First-principles data

Task: estimate the DFT (PBE) result for CuGeO2 (space group Cmc21) (biaxial ε_∥ = -2%, (001) plane).
Answer: theoretical E_g 0.00 eV

Task: estimate the hybrid DFT (HSE06) result for antiperovskite SnCa3O (space group Pm-3m) (biaxial ε_∥ = +0.75%, (001) plane).
Answer: theoretical E_g 0.37 eV

Task: estimate the WC result for ordered MgS0.5Se0.5 (space group P-4m2) (uniaxial [110] strain of +1%, laterally clamped).
Answer: theoretical E_g 2.64 eV

Q: What does DFT (LDA) give for Pb2GeSe3 (space group P-3m1) ([0001]–[1-100] shear strain: +3.6%)?
A: The theoretical E_g is 0.00 eV.

Task: estimate the GW (G0W0@PBE) result for wurtzite GaP (space group P63mc) (-1.6% uniaxial strain along [0001]).
Answer: theoretical E_g 1.87 eV
In the lab, GaP (P63mc) shows a band gap of 2.19 eV (nanostructure, film, 10 K, photoluminescence excitation).

Task: estimate the DFT (PBE) result for HfPbNSb (space group P3m1).
Answer: theoretical E_g 0.00 eV

Task: estimate the PBEsol0 result for GeSi5 (space group P3m1).
Answer: theoretical E_g 1.76 eV

Task: estimate the PBE0@PBE result for MoHfO5 (space group Pm) (uniaxial strain ∥ [100]: -1.5%).
Answer: theoretical E_g 2.73 eV

Task: estimate the PBE0@PBE result for SnRb2O2 (space group P212121).
Answer: theoretical E_g 3.78 eV

Q: What does r2SCAN0 give for Sn2LaNaO6 (space group Fm-3m) (under 5 GPa)?
A: The theoretical E_g is 5.16 eV.

Task: estimate the DFT (PBE) result for beta-AgI (space group P63mc).
Answer: theoretical E_g 1.37 eV
Experiment gives it a band gap of 2.8 eV (wurtzite, 300 K).

Q: What does DFT (PBEsol) give for Al2GaAsSb2 (space group Imm2) (under 3 GPa)?
A: The theoretical E_g is 0.54 eV.

Q: What does hybrid DFT (HSE06) give for ordered Si0.5Ge0.5 (space group Cc) (remark: doubtful: the step to a band edge, which was taken from another method's bands, may not hold here)?
A: The theoretical E_g is 0.85 eV.
Experimentally, Si0.5Ge0.5 (alloy, amorphous) has an optical gap of 1.43 eV (film, hydrogenated a-Si,Ge:H, about 50 at.% Ge, magnetron sputtered, Tauc plot).

Task: estimate the HSEsol result for anatase-type SnO2 (space group I41/amd).
Answer: theoretical E_g 3.18 eV
Experiment gives SnO2 (P42/mnm) a band gap of 3.47 eV (298 K).

Q: What does HSE06@PBE give for anhydrite (CaSO4) (space group Cmcm) (-4.5% biaxial strain in the (010) plane)?
A: The theoretical E_g is 8.45 eV.

Task: estimate the DFT (r2SCAN) result for CsRbCl2 (space group P4/mmm) (+2% biaxial strain in the (001) plane).
Answer: theoretical E_g 5.31 eV